When InSb (F-43m) is measured, the volume is 33.85 Å³/atom (diffraction). When wurtzite indium antimonide is calculated with GGA-PBEsol, the mean atomic volume is 34.7 Å3/atom. We ran r2SCAN+D3(BJ) on C8H12 (C2/c) (under 2 GPa) (remark: without LO-TO splitting) and found that its highest phonon wavenumber at q = 0 (without LO–TO splitting) is 3243 cm^-1. When Ge2Si (I4/mmm) (initial structure: MoSi2 type) is calculated with r²SCAN, the D(E) averaged from about 0.2 eV below to about 0.2 eV above EF is 0.393 states/eV per atom, the average vF is 11.68 10⁵ m/s and the ΔE (vs. I4/mmm phase) is 70.55 meV atom⁻¹. We ran MEAM (force field) on CoPt7 (I4/mmm) (remark: not the ground state) and found that its mean atomic volume is 14.7 Å3/atom. Measurements on unstrained SnTe (Fm-3m) find a volume of 31.11 Å³/atom (diffraction). We ran AM05 on rock-salt SnTe (Fm-3m) (-0.8% uniaxial strain along [001]) and found that its mean atomic volume is 31.5 Å3/atom. We ran GGA-PBEsol on CdFeGe2As4 (I-4) and found that its magnetic moment is 0.36 μB per atom. We ran r²SCAN on KRbC2O2 (Cmcm) (+1.5% uniaxial deformation along [010]) and found that its calculated bandgap is 2.76 eV. We ran PET-OMat-S (machine-learned potential) on MnFe (Cmme) and found that its mean atomic volume is 11.3 Å3/atom.